Computed values

Task: estimate the HSE06 result for a two-dimensional structure of plumbous bromide (PbBr2) (space group R-3m) (5-layer stack).
Answer: ionization potential (IP) 7.5 eV

Q: What does PET-OMat-S (machine-learned potential) give for a neutral vacancy on the hafnium sublattice in a sheet of Hf2TiS6 (36 atoms per supercell, pure elements as reference)?
A: The formation energy is 8.6 eV.

Task: estimate the GGA-PBE result for a neutral vacancy on the hafnium sublattice (5-fold site) in Hf4CN2 (space group I4/mmm) (35-atom supercell).
Answer: average DOS within approximately ±0.4 eV of the Fermi level 0.401 states/eV per atom

Task: estimate the GGA-PBE result for the (010) surface of CuSn4 (space group Ccce) (12.1 Å film).
Answer: average DOS within approximately ±0.2 eV of the Fermi level 0.443 states/eV per atom

Q: What does r²SCAN give for a neutral platinum antisite on the selenium site (site 3 of 3) in SnPtSSe3 (space group P3m1) (24 atoms per supercell, pure elements as reference) (remark: doubtful: it includes the strain energy of another functional's geometry)?
A: The formation energy is 0.8 eV.

Task: estimate the CHGNet 0.3.0 (machine-learned potential) result for a (0 1 0) slab of ordered Ga0.25Al0.75N (space group Cm) (7.8 Å thin film).
Answer: surface energy γ 1.5 J/m2

Q: What does r2SCAN+rVV10 give for a (11-20) slab of elemental bismuth-I (4.6 Å thin film) (remark: doubtful: it includes the strain energy of another functional's geometry)?
A: The surface energy γ is 0.4 J/m2.
In the lab, Bi (phase not stated) shows a mean surface energy of 0.55 J/m² (523 K).

Task: estimate the GGA-PBE result for Ni3Cu2Ag3Sn4 (space group P2/m).
Answer: ΔHf 0.0 eV per atom

Q: What does GGA-PBE give for a (1 1 0) slab of L21 Co2FeAl (8.0 Å thin film)?
A: The net spin moment is 1.2 Bohr magnetons per atom.

Q: What does GGA-PBEsol give for a (100)-cut slab of vanadium(IV) oxide (VO2) (about 9 Å thick, with sulfur in place of the outermost oxygen)?
A: The mean nearest-neighbour (NN) spacing is 1.902 Å, the vertical distance between the top and bottom atoms is 9.819 Å and the distance from a substituted site to the nearest host atom in the film is 2.245 Å.

Q: What does GGA-PBE give for a (0 1 0) slab of TaGeSi (space group Fdd2) (6.5 Å thin film)?
A: The workfunction is 4.4 eV.

Q: What does GGA-PBE give for a (1 1 0) slab of IrNiSi2 (space group Pmm2) (4.5 Å thin film)?
A: The workfunction is 5.0 eV.

Q: What does GGA-PBE give for a neutral Zn-on-Sn antisite (site 2 of 2) in MgZnSn2O6 (space group R3) (40-atom cell)?
A: The total spin magnetic moment of the cell is 2 μB and the maximum local spin moment is 0.218 μB.

Task: estimate the rev-vdW-DF2 result for a two-dimensional structure of manganese selenophosphate (MnPSe3) (space group R-3) (2-layer stack) (remark: not the ground state).
Answer: energy of cleavage 0.3 J/m2

Task: estimate the rev-vdW-DF2 result for TaVN2 (space group P-6).
Answer: ΔHf -1.4 eV per atom

Q: What does PET-OMat-S (machine-learned potential) give for a neutral vacancy on the gallium sublattice (site 2 of 2) in D022-TiGa3 (in the titanium-rich limit, using a cell of 36 atoms)?
A: The formation energy is 1.0 eV.

Q: What does GGA-PBEsol give for a (1 0 0) slab of copper(II) metavanadate (CuV2O6) (space group P-1) (10.4 Å thin film)?
A: The surface energy γ is 0.4 J/m2.

Task: estimate the PBEsol+U result for CsMnSb (space group P4/nmm).
Answer: maximum local spin moment 4.365 μB
In experiments on it, the ordered moment is 4.31 μB (for Mn, at 10 K, by neutron diffraction).

Q: What does GGA-PBEsol give for RuRh (space group R-3m)?
A: The atomic volume is 13 Å³ per atom.

Q: What does HSE06@PBE give for monoclinic LiYO2 (space group P21/c)?
A: The theoretical direct band gap is 5.880 eV.

Task: estimate the GGA-PBEsol result for ordered Ba0.25Sr0.75SnO3 (space group Im-3m).
Answer: ΔHf -2.3 eV per atom

Task: estimate the LDA result for a neutral copper antisite on the aluminum site in CoCuAl2 (space group P4/mmm) (32 atoms per supercell, pure elements as reference) (remark: doubtful: it includes the strain energy of another functional's geometry).
Answer: formation energy 1.1 eV

Q: What does HSE06@PBE give for a substitutional nitrogen impurity at the carbon site (site 1 of 2) in lead(II) oxalate (PbC2O4) (space group P-1) (1 out of 8) (remark: doubtful)?
A: The theoretical largest gap near EF is 2.094 eV.

Q: What does GGA-PBE give for the (11-20) surface of CdZn4S4Te (space group R3m) (8.0 Å film)?
A: The ionization potential (IP) is 5.6 eV.

Q: What does r²SCAN give for a (1 0 0) slab of α-zirconium monosilicide (3.5 Å thin film) (remark: doubtful: it includes the strain energy of another functional's geometry)?
A: The surface energy γ is 2.4 J/m2.

Q: What does PW91 give for YGaScInN4 (space group Pmm2) (remark: doubtful)?
A: The electron effective mass is 0.61 m0.

Q: What does GGA-PBEsol give for a (0 1 0) slab of Ti2N2O (space group Cmc2_1) (12.0 Å thin film)?
A: The theoretical direct band gap is 2.063 eV.

Q: What does GGA-PBEsol give for the (11-20) surface of CoPdNi (space group P3m1) (5.2 Å film)?
A: The average DOS within approximately ±0.2 eV of the Fermi level is 1.229 states/eV per atom, the near-EF spin polarization is -76.86 % and the maximum local spin moment is 1.978 μB.

Task: estimate the GGA-PBE result for NbTi3O8 (space group C2/m) (remark: doubtful: it includes the strain energy of another functional's geometry).
Answer: ΔHf -2.9 eV per atom

Q: What does GGA-PBEsol give for a (0 0 1) slab of rocksalt lead monosulfide (space group Fm-3m) (11.7 Å thin film)?
A: The theoretical Eg is 1.1 eV.
When bulk PbS (Fm-3m) is measured, the band gap is 0.41 eV (direct).

Q: What does PET-OMat-S (machine-learned potential) give for FeCoNiAl (space group P4mm)?
A: The atomic volume is 12 Å³ per atom.

Task: estimate the GGA-PBE result for a (11-20) slab of ordered Sn0.25Si0.75 (space group P3m1) (slab thickness 8.0 Å, H-passivated) (remark: doubtful: it includes the strain energy of another functional's geometry).
Answer: γ (relative to bulk and molecular H2) 0.021 J/m2